Calculated properties

1. Ta3S4 (C2/m): DFT (r2SCAN) computed electronic band gap 0.00 eV
2. W3SiGe5 (Fmm2), (0 1 0) surface, film thickness 7.1 Å: MACE-MPA-0 (machine-learned potential) surface energy σ 1.24 J/m²
3. Ta2MoCN2 (Amm2), (0 1 0) surface, film thickness 4.5 Å: SevenNet-l3i5 (machine-learned potential) surface energy σ 2.60 J/m²
4. PdCoO2 delafossite, (11-20) surface, film thickness 4.3 Å: DFT (PBEsol) work function 4.64 eV; vs expt.: PdCoO2 (R-3m): work function = 7.8 eV (single crystal, (0001) face, scanning tunnelling microscopy)
5. CdI2-type tin diselenide, two-dimensional crystal, 2-layer: DFT-LDA hole eff. mass (directional harmonic avg.) 0.301 m0
6. CsPbBrCl2 (P4/mmm): DFT (PBEsol) transverse sound velocity vt of the polycrystalline aggregate 1.477 km/s, ΘD (elastic) 147.6 K
7. TaVRu2 (P4/mmm): rSCAN (remark: doubtful: it includes the strain energy of another functional's geometry) E_f -0.31 eV per atom
8. HfSnS4 (P2/m), sheet, 2 layers: DFT-LDA EA 6.59 eV